Relaxed structures from a DFT study of interstitial N in Nb2O5 (C2/c)

They can include metastable forms and reference structures, such as a clean host or a free molecule. Learned potentials proposed many of the starting structures, and made any amorphous part.

A periodic cell (NNb20O50, charge +2, net moment 1 μB), relaxed in HSE06 with forces of up to 0.47 eV/Å left:
71
Lattice="6.3972 -7.3394 0.0298 -7.8231 -2.4465 5.3619 -4.9713 -7.3394 -5.4214" pbc="T T T"
Nb -3.481 -10.989 -4.073
Nb -0.785 -13.551 -4.022
O -5.355 -6.945 -3.98
Nb -3.63 -6.248 -3.824
O -1.733 -10.084 -3.378
O -1.734 -14.998 -3.347
O -4.234 -9.528 -2.829
O -0.719 -12.463 -2.613
O -7.133 -10.013 -2.605
O -0.748 -7.544 -2.578
O 2.156 -12.072 -2.542
O -3.218 -11.869 -2.082
O 3.161 -9.438 -2.001
O -3.266 -7.024 -2.037
Nb -4.166 -13.342 -1.444
O -6.042 -12.738 -1.422
Nb -1.397 -10.943 -1.361
Nb -7.847 -8.538 -1.385
O 0.361 -10.289 -1.29
Nb -4.285 -8.593 -1.314
O -6.066 -7.897 -1.335
Nb 2.182 -6.07 -1.321
Nb -1.405 -6.029 -1.343
O 0.383 -5.412 -1.313
Nb 2.165 -10.925 -1.209
O -2.563 -14.363 -0.715
O -8.808 -11.911 -0.715
O -2.463 -9.453 -0.704
O 3.994 -6.965 -0.658
O -2.413 -4.522 -0.629
O -5.216 -15.033 -0.413
O -4.962 -10.074 -0.132
O 1.502 -7.562 -0.092
O 1.467 -2.667 -0.123
O -7.378 -14.509 0.035
O -4.969 -5.115 -0.039
O -1.507 -11.991 0.077
O -7.882 -9.513 0.098
O -1.463 -7.061 0.089
O -1.43 -2.13 0.109
N -6.114 -14.583 0.439
O -4.024 -12.609 0.635
O -10.389 -10.082 0.639
O -3.971 -7.667 0.668
O 2.597 -5.154 0.668
O -3.933 -2.748 0.702
O -6.777 -11.661 1.35
Nb -8.572 -10.992 1.32
O -0.375 -9.229 1.31
Nb -2.196 -8.584 1.306
O -6.82 -6.811 1.297
Nb -8.631 -6.146 1.289
Nb -2.054 -3.585 1.278
Nb -4.991 -11.067 1.365
Nb 1.38 -8.593 1.367
Nb -5.056 -6.185 1.358
O -0.304 -4.307 1.351
O -3.178 -10.117 2.003
O -9.642 -7.649 1.963
O -3.1 -5.188 2.01
O 0.759 -7.023 2.521
O -5.647 -9.502 2.564
O -5.638 -4.651 2.595
O -2.152 -7.575 2.757
O -8.592 -5.146 2.755
O -4.68 -2.092 3.346
O -4.606 -6.987 3.382
Nb -2.85 -5.886 3.762
Nb -2.873 -10.933 3.974
O -1.082 -10.321 3.992
Nb -5.691 -3.592 4.032

A periodic cell (NNb20O50, charge +1), relaxed in HSE06 with forces of up to 0.45 eV/Å left:
71
Lattice="6.3972 -7.3394 0.0298 -7.8231 -2.4465 5.3619 -4.9713 -7.3394 -5.4214" pbc="T T T"
Nb -0.759 -13.538 -4.045
Nb -3.522 -11.02 -4.041
O -5.327 -6.845 -4.014
Nb -3.597 -6.146 -3.941
O -1.757 -10.1 -3.354
O -1.707 -14.975 -3.345
O -4.249 -9.541 -2.817
O -0.728 -12.446 -2.631
O 2.113 -12.033 -2.607
O -7.139 -10.011 -2.606
O -0.747 -7.55 -2.58
O -3.257 -7.01 -2.053
O -3.274 -11.942 -2.017
O 3.149 -9.434 -1.989
O -6.089 -12.665 -1.558
Nb -1.448 -10.977 -1.368
Nb -7.852 -8.522 -1.357
Nb -1.455 -6.041 -1.355
Nb -4.298 -13.412 -1.323
O 0.319 -10.304 -1.304
Nb -4.269 -8.542 -1.341
O -6.057 -7.881 -1.343
Nb 2.148 -6.065 -1.307
O 0.359 -5.422 -1.326
Nb 2.123 -10.93 -1.236
O -2.524 -14.369 -0.672
O -8.827 -11.944 -0.696
O -2.473 -9.46 -0.698
O 3.999 -6.947 -0.644
O -2.449 -4.534 -0.65
O -5.074 -15.329 -0.493
O -4.966 -10.038 -0.121
O 1.501 -7.542 -0.066
O -4.982 -5.108 -0.051
O 1.446 -2.686 -0.082
O -7.204 -14.434 -0.02
O -1.468 -11.992 0.103
O -7.859 -9.528 0.099
O -1.472 -7.062 0.086
O -1.466 -2.14 0.126
N -5.818 -14.394 0.253
O -10.349 -10.132 0.631
O -3.956 -12.548 0.655
O -3.968 -7.655 0.662
O 2.601 -5.142 0.661
O -3.955 -2.74 0.706
O -6.774 -11.66 1.337
Nb -8.597 -11.008 1.33
O -0.371 -9.22 1.321
Nb -2.197 -8.599 1.305
O -6.796 -6.806 1.326
Nb -8.593 -6.125 1.293
O -0.343 -4.312 1.321
Nb -2.12 -3.627 1.315
Nb -4.997 -11.034 1.361
Nb 1.38 -8.57 1.407
Nb -5.023 -6.164 1.369
O -9.653 -7.636 1.942
O -3.177 -10.111 2.013
O -3.141 -5.205 2.013
O -5.655 -9.509 2.582
O 0.75 -7.04 2.576
O -5.636 -4.66 2.624
O -2.162 -7.579 2.747
O -8.592 -5.158 2.783
O -4.617 -7.001 3.385
O -4.669 -2.102 3.352
Nb -2.869 -5.948 3.837
Nb -2.9 -10.957 4.005
O -1.094 -10.371 3.997
Nb -5.697 -3.599 4.066

A periodic cell (NNb20O50, net moment 1 μB), relaxed in HSE06 with forces of up to 0.11 eV/Å left:
71
Lattice="6.3972 -7.3394 0.0298 -7.8231 -2.4465 5.3619 -4.9713 -7.3394 -5.4214" pbc="T T T"
N 1.162 -13.953 -4.18
Nb -0.798 -13.456 -4.09
Nb -3.549 -11.023 -4.048
O -5.864 -7.616 -3.753
O -1.717 -10.112 -3.397
O -1.92 -15.025 -3.313
O 2.225 -11.96 -2.819
O -4.204 -9.536 -2.796
O -0.743 -12.522 -2.579
O -7.144 -10.006 -2.643
O -0.741 -7.588 -2.601
O -3.211 -11.877 -2.044
O 3.159 -9.454 -2.019
O -3.221 -6.998 -2.033
Nb -4.255 -13.376 -1.395
O -6.05 -12.745 -1.366
Nb -1.426 -10.932 -1.406
O 0.369 -10.338 -1.382
Nb -7.837 -8.496 -1.405
Nb 2.174 -10.974 -1.341
Nb -4.224 -8.505 -1.337
O -6.036 -7.907 -1.26
Nb -1.417 -6.099 -1.331
Nb 2.156 -6.076 -1.346
O 0.364 -5.44 -1.337
O -2.434 -14.316 -0.696
O -8.858 -11.882 -0.732
O -2.416 -9.434 -0.695
O 3.939 -7.008 -0.667
O -2.438 -4.581 -0.705
O -4.888 -14.899 -0.178
O -4.931 -5.16 -0.161
O -4.907 -10.048 -0.143
O 1.449 -7.608 -0.126
O 1.446 -2.687 -0.096
O -7.888 -14.363 0.085
O -1.422 -11.93 0.093
O -7.883 -9.525 0.062
O -1.429 -7.076 0.146
O -1.476 -2.235 0.05
O -10.337 -10.11 0.629
O -3.958 -2.787 0.649
O -3.934 -12.543 0.664
O -3.929 -7.664 0.666
O 2.416 -5.216 0.687
Nb -8.47 -6.062 1.245
O -6.746 -11.678 1.305
Nb -8.525 -11.041 1.283
Nb -4.943 -11.041 1.329
Nb -11.077 -8.48 1.286
O -6.725 -6.772 1.315
Nb -4.921 -6.139 1.325
Nb -2.164 -3.686 1.32
O -0.37 -9.236 1.387
Nb -2.128 -8.602 1.359
Nb 1.465 -8.576 1.368
O -0.364 -4.324 1.353
O -3.163 -10.113 2.008
O -9.452 -7.634 1.979
O -3.161 -5.213 1.992
O -5.661 -9.522 2.545
O -5.655 -4.635 2.546
O 0.654 -7.039 2.578
O -8.538 -5.115 2.747
O -2.172 -7.586 2.825
O -4.666 -7.005 3.356
O -4.697 -2.124 3.385
Nb -2.872 -10.972 4
Nb -2.871 -6.067 4.025
Nb -5.673 -3.632 4.017
O -1.09 -10.339 4.058

A periodic cell (NNb20O50, charge -1), relaxed in HSE06 with forces of up to 0.80 eV/Å left:
71
Lattice="6.3972 -7.3394 0.0298 -7.8231 -2.4465 5.3619 -4.9713 -7.3394 -5.4214" pbc="T T T"
Nb -0.733 -13.448 -4.123
N -5.122 -6.84 -4.142
Nb -3.523 -11.029 -4.031
Nb -3.458 -6.067 -4.043
O -6.033 -7.683 -3.806
O -1.716 -10.113 -3.402
O -1.947 -14.983 -3.318
O 2.223 -11.924 -2.791
O -4.202 -9.523 -2.797
O -7.142 -9.988 -2.662
O -0.709 -12.53 -2.593
O -0.717 -7.591 -2.59
O -3.201 -11.893 -2.035
O 3.145 -9.424 -2.021
O -3.19 -6.996 -2.013
Nb -4.289 -13.422 -1.362
O -6.064 -12.693 -1.395
Nb -1.446 -10.981 -1.389
O 0.358 -10.34 -1.375
Nb -7.815 -8.478 -1.422
Nb -1.428 -6.08 -1.352
Nb 2.156 -10.939 -1.315
Nb -4.213 -8.505 -1.328
O -6.007 -7.884 -1.259
Nb 2.159 -6.069 -1.343
O 0.371 -5.431 -1.336
O -2.423 -14.315 -0.696
O -8.844 -11.899 -0.746
O -2.414 -9.441 -0.686
O 3.95 -7.001 -0.685
O -2.444 -4.574 -0.696
O -4.935 -14.823 -0.175
O -4.904 -10.036 -0.142
O 1.449 -7.601 -0.14
O -4.938 -5.144 -0.143
O 1.455 -2.7 -0.083
O -7.848 -9.51 0.035
O -1.471 -2.269 0.007
O -7.823 -14.384 0.082
O -1.424 -11.951 0.099
O -1.43 -7.068 0.127
O -10.283 -10.122 0.615
O -3.931 -12.529 0.677
O -3.928 -7.651 0.674
O 2.447 -5.226 0.695
O -3.954 -2.771 0.654
O -6.753 -11.654 1.277
Nb -8.573 -11.01 1.279
Nb -4.967 -11.04 1.329
Nb -2.126 -8.596 1.343
O -6.733 -6.768 1.323
Nb -8.528 -6.136 1.274
Nb -4.944 -6.13 1.338
Nb -2.151 -3.69 1.312
O -0.364 -9.225 1.381
Nb 1.47 -8.553 1.369
O -0.353 -4.318 1.363
O -3.152 -10.102 2.004
O -9.451 -7.654 1.985
O -3.151 -5.206 1.992
O -5.657 -9.504 2.537
O 0.633 -7.043 2.576
O -5.638 -4.636 2.571
O -8.554 -5.123 2.743
O -2.165 -7.574 2.811
O -4.658 -7 3.364
O -4.689 -2.115 3.38
Nb -2.861 -10.974 3.98
O -1.076 -10.348 4.039
Nb -2.851 -6.06 4.014
Nb -5.657 -3.613 4.044

A periodic cell (NNb20O50, charge -2, net moment 1 μB), relaxed in HSE06 with forces of up to 0.14 eV/Å left:
71
Lattice="6.3972 -7.3394 0.0298 -7.8231 -2.4465 5.3619 -4.9713 -7.3394 -5.4214" pbc="T T T"
Nb -0.62 -13.511 -4.091
Nb -3.527 -11.075 -4.006
O -5.261 -6.752 -4.029
O -1.72 -15.018 -3.395
O -1.755 -10.082 -3.402
O 2.172 -11.952 -2.793
O -4.26 -9.501 -2.841
O -0.715 -12.421 -2.665
O -7.187 -10.016 -2.598
O -0.751 -7.578 -2.591
O -3.252 -11.838 -2.024
O 3.106 -9.456 -1.979
O -3.241 -7.001 -1.984
O -6.022 -12.769 -1.385
Nb -4.283 -8.481 -1.385
O -6.076 -7.906 -1.358
Nb -1.505 -11.021 -1.329
Nb 2.112 -10.969 -1.306
O 0.329 -10.362 -1.343
Nb -7.952 -8.47 -1.334
Nb -1.448 -6.058 -1.32
Nb 2.199 -6.085 -1.292
O 0.365 -5.489 -1.287
Nb -4.152 -13.55 -1.238
O -1.941 -13.764 -0.952
O -8.837 -11.899 -0.735
O -2.454 -9.439 -0.702
O 3.952 -7.025 -0.665
O -2.472 -4.569 -0.624
O -5.418 -14.876 -0.182
N -9.527 -7.629 -0.173
O -4.95 -10.033 -0.125
O 1.449 -7.643 -0.11
O -4.965 -5.17 -0.114
O 1.464 -2.714 -0.077
O -7.937 -14.415 0.059
O -7.782 -9.572 0.068
O -1.475 -2.199 0.116
O -1.481 -7.099 0.153
O -1.437 -11.759 0.291
O -10.347 -10.088 0.625
O -3.967 -12.538 0.675
O -3.985 -7.673 0.691
O 2.389 -5.242 0.707
O -3.969 -2.797 0.678
Nb -11.208 -8.424 1.221
Nb -8.568 -6.188 1.151
O -6.768 -11.691 1.334
Nb -8.57 -11.031 1.305
Nb -4.994 -11.011 1.347
Nb -2.147 -8.615 1.319
O -6.795 -6.803 1.317
O -0.347 -9.206 1.394
Nb 1.473 -8.589 1.384
Nb -4.965 -6.167 1.364
O -0.374 -4.325 1.366
Nb -2.162 -3.679 1.366
O -3.184 -10.115 2.01
O -3.183 -5.227 2.029
O -9.598 -7.622 2.201
O -5.671 -9.525 2.571
O 0.795 -7.102 2.637
O -5.689 -4.67 2.579
O -2.194 -7.594 2.787
O -8.642 -5.179 2.751
O -4.696 -7.021 3.354
O -4.667 -2.169 3.356
Nb -2.843 -11.08 3.96
O -1.074 -10.373 4.042
Nb -2.793 -6.052 4.013
Nb -5.677 -3.679 4.064

A periodic cell (NNb20O50, charge -3), relaxed in HSE06 with forces of up to 0.14 eV/Å left:
71
Lattice="6.3972 -7.3394 0.0298 -7.8231 -2.4465 5.3619 -4.9713 -7.3394 -5.4214" pbc="T T T"
Nb -0.546 -13.547 -4.165
O -5.236 -6.766 -4.098
Nb -3.535 -11.072 -4.025
O -1.708 -15.018 -3.361
O -1.77 -10.108 -3.4
O -4.286 -9.469 -2.86
O 2.207 -11.965 -2.814
O -0.671 -12.437 -2.728
O -7.196 -10.004 -2.594
O -0.755 -7.587 -2.609
O -3.337 -11.779 -2.062
O 3.069 -9.456 -1.968
O -3.223 -7.011 -1.994
O -6.023 -12.751 -1.398
O 0.281 -10.458 -1.352
Nb -4.249 -8.505 -1.379
Nb -1.54 -11.301 -1.303
Nb 2.071 -10.982 -1.327
Nb -7.951 -8.404 -1.282
O -6.081 -7.888 -1.326
Nb -1.461 -6.057 -1.309
Nb 2.193 -6.074 -1.279
O 0.358 -5.497 -1.274
Nb -4.122 -13.556 -1.186
O -1.986 -13.404 -0.964
O -8.842 -11.92 -0.749
O -2.499 -9.512 -0.668
O 3.931 -7.026 -0.655
O -2.478 -4.585 -0.614
O -5.402 -14.835 -0.197
O -4.997 -10.029 -0.111
N -9.5 -7.658 -0.07
O 1.446 -7.641 -0.085
O -4.96 -5.192 -0.129
O 1.449 -2.701 -0.092
O -7.926 -14.433 0.008
O -7.786 -9.593 0.03
O -1.478 -7.14 0.138
O -1.496 -2.187 0.128
O -1.379 -11.66 0.466
O -10.337 -10.116 0.621
O -3.982 -12.509 0.694
O -3.991 -7.678 0.687
O 2.363 -5.229 0.689
O -3.986 -2.802 0.678
Nb -8.55 -6.14 1.102
Nb -11.057 -8.368 1.177
O -6.786 -11.711 1.337
Nb -8.6 -11.071 1.309
Nb -2.122 -8.682 1.275
O -6.8 -6.801 1.285
Nb -5.033 -10.992 1.37
O -0.32 -9.195 1.427
Nb 1.512 -8.576 1.414
Nb -4.954 -6.18 1.357
O -0.387 -4.314 1.354
Nb -2.169 -3.651 1.367
O -3.209 -10.122 2.039
O -3.188 -5.23 2.021
O -9.539 -7.589 2.232
O -5.705 -9.528 2.584
O -5.681 -4.664 2.566
O -2.207 -7.602 2.735
O 0.828 -7.093 2.68
O -8.653 -5.186 2.797
O -4.723 -7.029 3.334
O -4.66 -2.152 3.386
Nb -2.826 -11.114 3.933
O -1.071 -10.37 4.038
Nb -2.762 -6.061 3.962
Nb -5.665 -3.679 4.057

A periodic cell (NNb20O50, charge +5), relaxed in DD-RSH-CAM with forces of up to 0.91 eV/Å left:
71
Lattice="6.3972 -7.3394 0.0298 -7.8231 -2.4465 5.3619 -4.9713 -7.3394 -5.4214" pbc="T T T"
Nb -0.726 -13.678 -4.337
Nb -3.408 -11.139 -4.075
O -5.271 -6.726 -3.88
O -1.7 -14.968 -3.468
O -1.701 -10.171 -3.343
O 2.103 -12.004 -2.669
O -7.156 -9.991 -2.658
O -0.825 -7.586 -2.607
O -0.474 -12.691 -2.48
O -4.21 -9.608 -2.272
O -3.121 -11.984 -2.12
O 3.137 -9.437 -2.099
O -3.335 -6.868 -2.088
Nb -5.122 -6.406 -1.819
Nb -1.244 -11.258 -1.574
Nb -4.225 -13.451 -1.427
O -5.998 -12.775 -1.391
Nb -7.941 -8.613 -1.415
O -6.204 -7.775 -1.376
Nb -1.49 -6.101 -1.356
O 0.401 -10.346 -1.348
Nb 2.053 -6.141 -1.347
O 0.307 -5.478 -1.338
Nb 2.217 -10.851 -1.202
N -3.928 -9.757 -1.137
O -2.489 -14.359 -0.684
O -8.823 -11.89 -0.697
O -2.735 -9.674 -0.731
O 4.042 -7.022 -0.671
O -2.469 -4.565 -0.666
O -4.812 -9.988 -0.308
O -5.001 -5.318 -0.284
O -4.962 -14.919 -0.237
O 1.497 -7.634 -0.161
O 1.524 -2.684 -0.023
O -1.486 -2.218 0.039
O -7.827 -14.395 0.12
O -1.44 -11.991 0.053
O -7.868 -9.531 0.079
O -1.558 -7.145 0.056
O -3.979 -12.485 0.613
O -10.296 -10.084 0.62
O -3.998 -2.826 0.64
O 2.5 -5.272 0.658
O -3.953 -7.617 0.872
Nb -11.143 -8.506 1.203
Nb -8.448 -6.119 1.193
O -6.693 -11.57 1.267
Nb -8.541 -11.03 1.311
O -0.415 -9.184 1.266
Nb 1.326 -8.612 1.344
O -6.717 -6.748 1.345
Nb -2.093 -3.695 1.336
Nb -2.25 -8.517 1.407
O -0.28 -4.226 1.424
Nb -4.904 -11.137 1.479
Nb -4.883 -6.22 1.583
O -9.578 -7.617 1.91
O -3.174 -10.105 2.028
O -3.151 -5.198 2.015
O -5.654 -9.486 2.514
O 0.754 -7.09 2.518
O -5.653 -4.597 2.566
O -8.566 -5.139 2.71
O -2.146 -7.607 2.89
O -4.687 -2.098 3.308
O -4.691 -6.987 3.392
Nb -2.692 -11.052 3.949
Nb -2.798 -6.061 4.087
Nb -5.599 -3.673 4.059
O -7.404 -3.008 4.094

A periodic cell (NNb20O50, charge +4, net moment 1 μB), relaxed in DD-RSH-CAM with forces of up to 0.39 eV/Å left:
71
Lattice="6.3972 -7.3394 0.0298 -7.8231 -2.4465 5.3619 -4.9713 -7.3394 -5.4214" pbc="T T T"
Nb -3.402 -10.98 -4.083
O -5.31 -6.874 -4.062
Nb -0.76 -13.561 -3.987
Nb -3.508 -6.484 -3.819
O -1.706 -10.108 -3.39
O -1.747 -15.006 -3.334
O 1.85 -11.891 -3.273
O -4.184 -9.517 -2.841
O -7.147 -10.015 -2.684
O -0.82 -7.55 -2.638
O -0.774 -12.54 -2.547
O -3.234 -11.902 -2.048
O 3.144 -9.49 -2.012
O -3.346 -6.986 -2.024
Nb -4.183 -13.331 -1.351
O -6.046 -12.777 -1.412
Nb -7.874 -8.569 -1.404
O -6.081 -7.974 -1.36
Nb -1.364 -6.039 -1.373
Nb -1.421 -11 -1.335
O 0.396 -10.39 -1.344
Nb -4.31 -8.666 -1.292
Nb 2.239 -6.049 -1.307
O 0.399 -5.453 -1.313
Nb 2.179 -10.824 -1.069
O -2.615 -14.421 -0.667
O -8.807 -11.935 -0.75
O -2.463 -9.493 -0.691
O 4.034 -6.95 -0.65
O -2.453 -4.539 -0.71
O -4.929 -5.2 -0.198
O 1.512 -2.719 -0.154
O -4.965 -10.094 -0.133
O 1.511 -7.52 -0.038
O -5.303 -14.763 0.091
O -1.505 -12.015 0.094
O -7.906 -9.573 0.053
O -1.497 -7.069 0.068
O -1.458 -2.147 0.071
O -7.425 -14.232 0.387
O -10.385 -10.151 0.561
O -4.009 -2.743 0.579
O -3.971 -12.554 0.659
O -3.98 -7.69 0.656
O 2.638 -5.161 0.674
N -6.211 -14.142 0.827
Nb -1.968 -3.598 1.24
Nb -8.488 -11.047 1.297
O -0.386 -9.189 1.293
Nb -2.187 -8.547 1.285
O -6.825 -6.798 1.25
Nb -8.65 -6.17 1.312
Nb -5.07 -6.198 1.261
O -6.726 -11.616 1.396
Nb -4.923 -11.014 1.41
Nb 1.331 -8.479 1.432
O -0.262 -4.287 1.352
O -3.159 -10.116 2.024
O -9.691 -7.682 2.013
O -3.069 -5.183 1.996
O -5.604 -4.684 2.49
O -5.599 -9.511 2.605
O 0.704 -7.071 2.634
O -2.166 -7.605 2.793
O -8.609 -5.164 2.754
O -4.604 -6.989 3.349
O -4.671 -2.154 3.308
Nb -2.84 -5.907 3.696
Nb -2.808 -10.903 3.969
O -1.031 -10.385 3.992
Nb -5.627 -3.692 3.956

A periodic cell (NNb20O50, charge +3), relaxed in DD-RSH-CAM with forces of up to 0.50 eV/Å left:
71
Lattice="6.3972 -7.3394 0.0298 -7.8231 -2.4465 5.3619 -4.9713 -7.3394 -5.4214" pbc="T T T"
Nb -0.715 -13.491 -4.082
Nb -3.423 -10.989 -4.104
O -5.263 -6.823 -4.058
Nb -3.454 -6.587 -3.756
O -1.731 -14.966 -3.369
O -1.693 -10.113 -3.423
O 2.101 -11.928 -3.055
O -4.166 -9.47 -2.858
O -0.716 -12.472 -2.64
O -7.147 -10.025 -2.645
O -0.843 -7.561 -2.647
O -3.205 -11.861 -2.062
O 3.16 -9.509 -2.03
O -3.32 -7.004 -1.964
Nb -1.377 -10.978 -1.362
Nb -7.863 -8.557 -1.427
O -6.063 -7.963 -1.362
Nb -1.342 -6.049 -1.368
Nb -4.155 -13.265 -1.348
O -5.998 -12.83 -1.345
O 0.444 -10.377 -1.349
Nb -4.317 -8.691 -1.269
Nb 2.245 -6.069 -1.32
O 0.413 -5.458 -1.33
Nb 2.216 -10.811 -0.997
O -2.592 -14.398 -0.663
O -8.808 -11.912 -0.75
O -2.422 -9.502 -0.698
O 3.982 -7.039 -0.67
O -2.431 -4.553 -0.708
O -4.944 -10.13 -0.16
O -4.884 -5.191 -0.205
O 1.506 -2.738 -0.182
O 1.478 -7.556 -0.073
O -7.854 -14.45 0.021
O -1.437 -12.028 0.043
O -7.903 -9.534 0.048
O -1.457 -7.084 0.069
O -1.46 -2.222 0.082
O -5.214 -14.69 0.364
O -10.363 -10.19 0.549
O -3.953 -7.71 0.637
O -3.981 -2.733 0.644
O -3.873 -12.516 0.652
O 2.495 -5.215 0.686
N -5.71 -13.894 1.173
Nb -8.477 -11.048 1.271
O -0.35 -9.19 1.332
Nb -2.139 -8.571 1.288
O -6.744 -6.767 1.271
Nb -8.554 -6.198 1.294
Nb -4.941 -6.172 1.285
Nb -2.031 -3.733 1.349
O -6.717 -11.55 1.398
Nb -4.879 -11.004 1.427
O -0.271 -4.306 1.402
Nb 1.371 -8.425 1.453
O -3.145 -10.121 2.009
O -9.625 -7.712 2
O -3.109 -5.213 1.968
O -5.607 -4.655 2.47
O -5.593 -9.517 2.575
O 0.724 -7.041 2.65
O -8.576 -5.182 2.74
O -2.158 -7.584 2.756
O -4.637 -7.008 3.32
O -4.664 -2.126 3.321
Nb -5.608 -3.694 3.943
Nb -2.794 -10.995 4.017
Nb -2.838 -6.095 3.974
O -7.42 -3.065 3.994

A periodic cell (NNb20O50, charge +2, net moment 1 μB), relaxed in DD-RSH-CAM with forces of up to 0.26 eV/Å left:
71
Lattice="6.3972 -7.3394 0.0298 -7.8231 -2.4465 5.3619 -4.9713 -7.3394 -5.4214" pbc="T T T"
Nb -3.467 -10.981 -4.062
Nb -0.788 -13.545 -4.026
O -5.36 -6.918 -3.972
Nb -3.638 -6.245 -3.811
O -1.73 -10.072 -3.374
O -1.734 -14.984 -3.338
O -4.219 -9.54 -2.806
O -0.73 -12.456 -2.632
O -7.148 -9.999 -2.631
O -0.766 -7.532 -2.601
O 2.178 -12.075 -2.525
O -3.219 -11.887 -2.092
O -3.277 -7.035 -2.053
O 3.158 -9.446 -2.006
Nb -4.166 -13.354 -1.439
O -6.039 -12.762 -1.429
Nb -1.403 -10.951 -1.366
Nb -7.859 -8.549 -1.398
Nb -1.401 -6.032 -1.352
O 0.361 -10.331 -1.286
Nb -4.284 -8.606 -1.304
O -6.071 -7.941 -1.333
Nb 2.195 -6.075 -1.312
O 0.385 -5.447 -1.308
Nb 2.169 -10.933 -1.201
O -2.569 -14.373 -0.709
O -8.796 -11.926 -0.712
O -2.461 -9.466 -0.7
O 3.997 -6.973 -0.654
O -2.405 -4.53 -0.62
O -5.224 -15.014 -0.39
O -4.946 -10.067 -0.11
O 1.516 -7.552 -0.071
O 1.495 -2.66 -0.101
O -7.368 -14.52 0.025
O -4.945 -5.111 -0.016
O -1.524 -12 0.054
O -7.905 -9.524 0.072
O -1.48 -7.07 0.062
O -1.446 -2.135 0.086
N -6.124 -14.58 0.442
O -4.028 -12.6 0.634
O -10.396 -10.069 0.636
O -3.974 -7.662 0.66
O 2.602 -5.146 0.662
O -3.936 -2.736 0.693
Nb -8.579 -10.979 1.312
O -0.375 -9.192 1.304
Nb -2.203 -8.576 1.296
O -6.82 -6.774 1.293
Nb -8.642 -6.142 1.282
O -0.3 -4.262 1.346
Nb -2.055 -3.578 1.267
O -6.778 -11.619 1.351
Nb -4.988 -11.06 1.377
Nb 1.382 -8.589 1.371
Nb -5.057 -6.181 1.367
O -3.177 -10.106 2.01
O -9.638 -7.639 1.968
O -3.091 -5.174 2.026
O 0.768 -7.037 2.543
O -5.628 -9.508 2.587
O -5.624 -4.662 2.616
O -2.162 -7.566 2.732
O -8.612 -5.136 2.732
O -4.684 -2.107 3.338
O -4.602 -6.995 3.376
Nb -2.843 -5.889 3.758
Nb -2.878 -10.936 3.965
O -1.08 -10.36 3.992
Nb -5.688 -3.604 4.039

A periodic cell (NNb20O50, charge +1), relaxed in DD-RSH-CAM with forces of up to 0.20 eV/Å left:
71
Lattice="6.3972 -7.3394 0.0298 -7.8231 -2.4465 5.3619 -4.9713 -7.3394 -5.4214" pbc="T T T"
Nb -0.769 -13.534 -4.043
Nb -3.51 -11.008 -4.031
O -5.333 -6.819 -4.001
Nb -3.613 -6.134 -3.929
O -1.751 -10.091 -3.354
O -1.705 -14.965 -3.341
O -4.228 -9.55 -2.799
O -0.745 -12.443 -2.641
O 2.126 -12.033 -2.588
O -7.156 -10.003 -2.631
O -0.767 -7.541 -2.603
O -3.265 -7.018 -2.058
O -3.275 -11.953 -2.028
O 3.145 -9.445 -1.992
O -6.08 -12.701 -1.56
Nb -1.441 -10.977 -1.374
Nb -7.862 -8.529 -1.372
Nb -1.455 -6.049 -1.361
Nb -4.283 -13.408 -1.332
O 0.327 -10.338 -1.294
Nb -4.267 -8.547 -1.333
O -6.059 -7.926 -1.35
Nb 2.156 -6.073 -1.295
O 0.358 -5.462 -1.326
Nb 2.134 -10.938 -1.224
O -2.523 -14.375 -0.669
O -8.811 -11.955 -0.698
O -2.468 -9.47 -0.7
O 4.002 -6.96 -0.637
O -2.441 -4.542 -0.643
O -5.091 -15.301 -0.465
O -4.946 -10.031 -0.098
O 1.477 -2.69 -0.071
O -7.202 -14.439 -0.031
O 1.511 -7.54 -0.042
O -4.956 -5.106 -0.029
O -1.487 -11.994 0.079
O -7.877 -9.53 0.075
O -1.49 -7.075 0.06
O -1.481 -2.151 0.101
N -5.84 -14.4 0.266
O -10.343 -10.128 0.618
O -3.959 -12.544 0.651
O -3.973 -7.652 0.658
O 2.6 -5.141 0.661
O -3.957 -2.731 0.703
O -6.775 -11.613 1.335
Nb -8.608 -10.995 1.314
O -0.374 -9.189 1.316
Nb -2.21 -8.595 1.295
O -6.796 -6.762 1.324
Nb -8.606 -6.117 1.285
O -0.336 -4.269 1.325
Nb -2.118 -3.624 1.307
Nb -4.997 -11.031 1.367
Nb 1.377 -8.573 1.411
Nb -5.025 -6.157 1.378
O -9.65 -7.626 1.945
O -3.175 -10.101 2.021
O -3.138 -5.195 2.02
O -5.633 -9.516 2.608
O 0.768 -7.051 2.597
O -5.626 -4.663 2.642
O -2.172 -7.573 2.719
O -8.612 -5.143 2.758
O -4.672 -2.113 3.349
O -4.62 -7.012 3.383
Nb -2.864 -5.951 3.829
Nb -2.904 -10.961 3.997
O -1.091 -10.403 4.01
Nb -5.697 -3.603 4.075
